DFT results

MACE-MPA-0 (machine-learned potential) run on ordered Al₂Te₁.₅S₁.₅ (Cm, #8) finished: volume per atom = 29 Å^3/atom
PBEsol run on Cr₂Ir (Cmcm, #63), (001) in-plane biaxial strain of +1.5% finished: volume per atom = 13 Å^3/atom
HSE06+D3 run on SbN₉ (R3̄, #148), at p = 2 GPa finished: volume per atom = 14 Å^3/atom
SevenNet-l3i5+D3(BJ) (machine-learned potential) run on NaScSn₂O₆ (P4/mmm, #123) finished: volume per atom = 13 Å^3/atom
SOGGA11 run on CdHg₂S₂Se (Cmc2₁, #36) finished: volume per atom = 30 Å^3/atom
PBEsol run on rhombohedral Cr2Se3 (R-3), -3% biaxial strain in the (0001) plane finished: volume per atom = 19 Å^3/atom [measured: unstrained Cr2Se3 (R-3): volume = 19.49 Å³/atom (diffraction)]
r²SCAN run on Ru₂Co₃Ni (Pm, #6), at p = 3 GPa finished: volume per atom = 12 Å^3/atom
LDA run on Ag₂AuSb₄ (C2/m, #12) finished: volume per atom = 24 Å^3/atom
rev-vdW-DF2 run on BiAs₂InSe₂Te₄ (Pm, #6), (001) in-plane biaxial strain of -1.5% finished: volume per atom = 29 Å^3/atom
PET-OMAD-S (machine-learned potential) run on Ni₂AgS₄ (P2/m, #10), at p = 9 GPa finished: volume per atom = 15 Å^3/atom
PBEsol run on La2NiO4 (Cmce), at 2.5 GPa finished: volume per atom = 13 Å^3/atom [measured: La2NiO4 (Cmce) at ambient pressure: volume = 13.46 Å³/atom (diffraction)]
HSE06+D3 run on Cd₂Al₂Se₃Te₂ (P3̄m1, #164), (0001) in-plane biaxial strain of -3% finished: volume per atom = 26 Å^3/atom